compound, space group, system, method, remark, result, experiment
L12 AlPt3, -, -1.6% equibiaxial strain in (110), MEAM (force field), -, volume 14.3 Å³ per atom, -
ordered KBr0.5I0.5, #123, -, vdW-DF3-opt2, -, lowest optical phonon at the zone centre (negative if imaginary) 33.00 cm⁻¹, -
ZrSiC2, #156, -1.5% equibiaxial strain in (0001), HSE06@PBE, -, computed smallest direct gap 0.714 eV, -
HgCd4Se2Te3, #160, -, PET-OMAD-S (machine-learned potential), -, formation energy -0.38 eV per atom, -
C14H8ClNO2, #19, 4.5 GPa, MACE-MPA-0+D3(BJ) (machine-learned potential), doubtful: it relaxed to a cell whose proportions differ from the given one's by over 8%, volume 9.2 Å³ per atom, "C14H8ClNO2 (P212121) at ambient pressure: volume 10.99 Å³/atom (294 K, diffraction)"
NaGeBiTe3, #156, -, r2SCAN, -, formation energy -0.42 eV per atom, -
In5PAs4, R-3m, -, r²SCAN+D3(BJ), doubtful, density of states within about 0.2 eV of the Fermi level 0.465 states/eV per atom, -
PbHg2SiAs4, #121, -, PET-OMat-S (machine-learned potential), -, volume 28.2 Å³ per atom, -